{"compound": "BaFe2O5Y", "space_group": "P4/mmm", "method": "DFT (PBEsol)", "remark": "not the ground state", "total magnetic moment per atom [Bohr magnetons per atom]": 0.77}
{"compound": "MnNi2O6Ta", "space_group": "R3", "method": "OFR2", "total magnetic moment per atom [Bohr magnetons per atom]": 0.40}
{"compound": "UMn2Ge2", "space_group": "I4/mmm", "system": "+1.2% biaxial strain in the (001) plane", "method": "DFT (PBEsol)", "total magnetic moment per atom [Bohr magnetons per atom]": 1.14, "experiment": "UMn2Ge2 (I4/mmm): net moment = 1.2 μB/atom (roughly, at a low temperature, by pulsed-field magnetisation, on a single crystal)"}
{"compound": "Al3Mn2Os", "space_group": "P4/mmm", "method": "DFT (PBEsol)", "total magnetic moment per atom [Bohr magnetons per atom]": 0.71}
{"compound": "L12 Pd3V", "system": "spin-parallel state", "method": "DFT (r2SCAN)", "total magnetic moment per atom [Bohr magnetons per atom]": 0.35}
{"compound": "AlCrF6", "space_group": "P4/mmm", "system": "spin-parallel state", "method": "PBEsol+U", "total magnetic moment per atom [Bohr magnetons per atom]": 0.38}
{"compound": "BCFeHf", "space_group": "P4/nmm", "system": "biaxial ε_∥ = +4.5%, (001) plane", "method": "OFR2", "remark": "not the ground state", "total magnetic moment per atom [Bohr magnetons per atom]": 0.30}
{"compound": "Ag2BaF8Ir", "space_group": "P2/m", "system": "biaxial ε_∥ = +1.5%, (100) plane", "method": "DFT (PBEsol)", "total magnetic moment per atom [Bohr magnetons per atom]": 0.08}
{"compound": "AgTi", "space_group": "Pm-3m", "method": "AM05", "total magnetic moment per atom [Bohr magnetons per atom]": 0.48}
{"compound": "GeNi6Pt", "space_group": "P-6m2", "system": "↑↓↑↓ spin stacking of (0001) planes", "method": "DFT (PBEsol)", "total magnetic moment per atom [Bohr magnetons per atom]": 0.19}
{"compound": "CrMg2N3", "space_group": "C2/c", "system": "lattice fixed to that of Mg2WN3", "method": "hybrid DFT (HSE06)", "total magnetic moment per atom [Bohr magnetons per atom]": 0.17}
{"compound": "MnPd4Pt", "space_group": "C2/m", "system": "ε_biax = +3% in the (001) plane, all other strains zero", "method": "DFT (r2SCAN)", "total magnetic moment per atom [Bohr magnetons per atom]": 0.00}
{"compound": "L21 AlFe2Ti", "method": "r2SCAN+SOC", "total magnetic moment per atom [Bohr magnetons per atom]": 0.24, "experiment": "AlFe2Ti (phase not stated): saturation moment per atom = 0.0275 μB (4.2 K)"}
{"compound": "CaCoSb2", "space_group": "P4/nmm", "system": "at 6 GPa", "method": "PBEsol+SOC", "total magnetic moment per atom [Bohr magnetons per atom]": 0.15}
{"compound": "Ba4CoCuSi6", "space_group": "Fmm2", "method": "hybrid DFT (HSE06)", "total magnetic moment per atom [Bohr magnetons per atom]": 0.17}
{"compound": "FePd6Sb", "space_group": "P4/mmm", "system": "ε_biax = +3% in the (001) plane, all other strains zero", "method": "DFT (LDA)", "total magnetic moment per atom [Bohr magnetons per atom]": 0.56}